First-principles data

Formula	Space group	System	experiment	Theory	Result
NbRhIr$_2$	No. 123	-	-	r2SCAN	electronic density of states near the Fermi level (within about 0.2 eV) 0.383 states/eV per atom; mean magnitude of the group velocity on the Fermi surface 6.413 10⁵ m/s; Drude plasma energy ħω_p averaged over directions 5.644 eV; basal-plane Drude plasma energy ħω_p 5.739 eV; ω$_p$ ∥ c 5.449 eV; orientation-averaged ρλ product 11.47 10⁻¹⁶ Ω m²
Ru$_7$Al$_2$	No. 164	-	-	LDA	electronic density of states near the Fermi level (within about 0.2 eV) 1.031 states/eV per atom; spin polarisation of the electronic states near the Fermi level -8.88 %; highest spin magnetic moment among all atomic sites 0.863 Bohr magnetons
Cu8Ga	I4/mmm	-	-	PBEsol	electronic density of states near the Fermi level (within about 0.2 eV) 0.308 states/eV per atom
SrSn$_5$	No. 191	-	-	r2SCAN	electronic density of states near the Fermi level (within about 0.2 eV) 0.459 states/eV per atom; Drude plasma energy ħω_p averaged over directions 6.826 eV; basal-plane Drude plasma energy ħω_p 7.698 eV; ω$_p$ ∥ c 4.611 eV; orientation-averaged ρλ product 12.28 10⁻¹⁶ Ω m²; ab-plane ρ × λ 9.966 10⁻¹⁶ Ω m²
HfCoGe$_2$	No. 129	+4.5% biaxial strain in the (110) plane	-	mBEEF	electronic density of states near the Fermi level (within about 0.2 eV) 0.435 states/eV per atom
L12 MnPt$_3$	No. 221	-0.8% biaxial strain in the (110) plane	unstrained MnPt3 (Pm-3m): ordered moment = 3.6 μB (for Mn, 77 K, neutron diffraction with magnetization)	PBEsol	electronic density of states near the Fermi level (within about 0.2 eV) 0.821 states/eV per atom; mean magnitude of the group velocity on the Fermi surface 4.023 10⁵ m/s; spin polarisation of the electronic states near the Fermi level 31.31 %; highest spin magnetic moment among all atomic sites 3.747 Bohr magnetons; total energy per atom referenced to zero strain 2.431 meV per atom; average in-plane stress (tensile positive) -3.398 GPa
hexagonal close-packed Sr	-	-	-	BLYP	electronic density of states near the Fermi level (within about 0.2 eV) 1.233 states/eV per atom; mean magnitude of the group velocity on the Fermi surface 1.766 10⁵ m/s
VRu2Zn	P4/mmm	at 16 GPa	-	M06-SX	electronic density of states near the Fermi level (within about 0.2 eV) 0.277 states/eV per atom; mean magnitude of the group velocity on the Fermi surface 7.067 10⁵ m/s